At the DFT (r2SCAN) level, NaBaTiBiO6 [F-43m] (+1% biaxial strain in the (001) plane, other dimensions held) shows an E_strained − E_unstrained of 2.642 meV/atom and an average in-plane stress (tensile positive) of 3.529 GPa.
According to HSEsol, cubic ZrPd2Ga [Fm-3m] has a calculated E_gap of 0.00 eV.
At the PET-OMAD-S (machine-learned potential) level, PbFCl-type CaFCl ((001) plane strained biaxially by +2.4%) shows an average volume per atom of 17.0 Å3/atom. Experiment gives unstrained CaFCl (P4/nmm) a volume of 17.23 Å³/atom (diffraction).
According to hybrid DFT (HSE06), rhombohedral Li2RuBr6 [R-3] has a magnetic moment of 0.22 Bohr magnetons per atom.
At the MACE-MPA-0 (machine-learned potential) level, Lu3In5 [Cmmm] shows a G_VRH of 25.28 GPa, a Young's modulus E in the Hill approximation of 65.27 GPa, an isotropic Poisson ratio (VRH) of 0.291, a longitudinal sound velocity vl (polycrystalline) of 3.065 km/s, a polycrystalline shear wave velocity of 1.664 km/s and a ΘD (elastic) of 189.1 K.
According to DFT-PBEsol, orthorhombic Ca2IrRhZn4 [Amm2] has a heat of formation of -0.34 eV atom⁻¹.
At the hybrid DFT (HSE06) level, orthorhombic ordered K0.25Rb0.75I [Cmmm] shows a calculated E_gap of 4.80 eV.
According to DFT-PBEsol, CsBe4P3 [P4/mmm] has an incompressibility of 57 GPa.
At the PBEsol+D3 level, POI3 [Pmn21] (+1% uniaxial strain along [001]) (remark: doubtful: it relaxed to a cell whose proportions differ from the given one's by over 8%) shows a tension-positive uniaxial stress of 0.098 GPa.
At the DFT-PBEsol level, MnIr2Sn [Fm-3m] shows a magnetic moment of 1.23 Bohr magnetons per atom.
At the G0W0+BSE level, Ba2BiSbO6 [R-3] (+1% biaxial strain in the (0001) plane) shows a median photon energy of the optical transitions of 7.278 eV.
According to DFT-PBEsol, trigonal Hf2ZrSiC4 [P3m1] (ordered P3m1 structure with 40% unlike-atom pairs) has a relative energy vs. the P3m1 ordering with 20% heteroatomic pairs of 1.607 meV/atom.
According to AM05, tetragonal CrPd6Zn [P4/mmm] (parallel (FM) spin order) has an average volume per atom of 14.0 Å3/atom.
According to HISS, orthorhombic V4O9 [Pnma] has a magnetic moment of 0.15 Bohr magnetons per atom.
According to SCAN+rVV10, cubic ZnAs2 [Pa-3] (remark: doubtful) has a ΔE (vs. P-3m1 phase) of 10.48 meV/atom.
According to r2SCAN-L, tetragonal FeCo2PtN [P4/mmm] ((001) plane strained biaxially by -2%) has a magnetic moment of 1.22 Bohr magnetons per atom.